Simulation summary

evGW0@r2SCAN run on chalcopyrite beryllium silicon nitride in I-42d finished: calculated bandgap = 5.23 eV
HSE06 run on tetragonal magnesium indium telluride (MgIn2Te4) in I4/m finished: volume per atom = 36.1 Å3/atom
MACE-MPA-0 (machine-learned potential) run on tetragonal AgLaPt in P4/nmm (remark: without LO-TO splitting) finished: ω_max(Γ) = 119 1/cm
HSE06 run on monoclinic Zn2ZrTiN4 in P2/m finished: density ρ = 6.418 g/cm^3, mean nearest-neighbor separation = 2.143 Å, length of lattice vector a = 5.304 Å, unit-cell parameter b = 3.129 Å, c-axis lattice parameter = 5.416 Å, conventional-cell β = 110.2 deg
rVV10 run on trigonal Te4As3PI4 in P3m1, ε_[1-100] = +1.6%, uniaxial finished: volume per atom = 32.6 Å3/atom
r2SCAN run on hexagonal NaAlPH in P63mc, pressure: 2.5 GPa finished: length of lattice vector a = 3.821 Å, c-axis lattice parameter = 10.36 Å, density ρ = 2.078 g/cm^3, mean nearest-neighbor separation = 1.994 Å, minimum distance from P to its nearest neighbors = 2.338 Å, distance from phosphorus to the furthest atom in its first coordination sphere = 2.338 Å
PBEsol run on tetragonal Ta3W2 in I4/mmm, at the lattice parameters of Ta3Nb2 finished: ρλ along the c-axis = 9.078 10⁻¹⁶ Ω m²
SOGGA11 run on rhombohedral IGZO (InGaZnO4) in R3m, +0.5% isotropic strain within the (10-10) plane finished: energy difference ΔE with respect to the unstrained lattice = 0.161 meV per atom, average of the two in-plane principal stresses (tension taken as positive) = 0.914 GPa
TASK run on SnBr2 in C2/m, at 8 GPa finished: calculated bandgap = 1.77 eV; vs measured: SnBr2 (Pnma) at ambient pressure: band gap 3.4 eV (powder, 300 K, diffuse reflectance)
r2SCAN+SOC run on PdPt2Sb2 in R-3m, -2% uniaxial strain along [1-100] finished: density of states within about 0.2 eV of the Fermi energy = 0.366 states/eV per atom
PBEsol run on WMoCo2 in Cmmm, on the lattice of TaMoCo2 finished: net spin moment = 0.00 Bohr magnetons per atom
rev-vdW-DF2 run on trigonal NbWSSe3 in P3m1, pressure: 2 GPa finished: volume per atom = 20.0 Å3/atom